First-principles data

- SrIF [P4/nmm]: a calculation of Ce³⁺'s light (PBEsol ΔSCF and a learned potential's force constants) bandwidth of each component of the Ce³⁺ emission doublet at 300 K 149 meV
- SrHI [P4/nmm]: a calculation of Ce³⁺'s light (PBEsol ΔSCF and a learned potential's force constants) bandwidth of each component of the Ce³⁺ emission doublet at 300 K 353 meV
- Ca₂BeF₆ [C2/c]: a calculation of Ce³⁺'s light (PBEsol ΔSCF and a learned potential's force constants) bandwidth of each component of the Ce³⁺ emission doublet at 300 K 254 meV
- SrIBr [Pnma]: a calculation of Ce³⁺'s light (PBEsol ΔSCF and a learned potential's force constants) bandwidth of each component of the Ce³⁺ emission doublet at 300 K 275 meV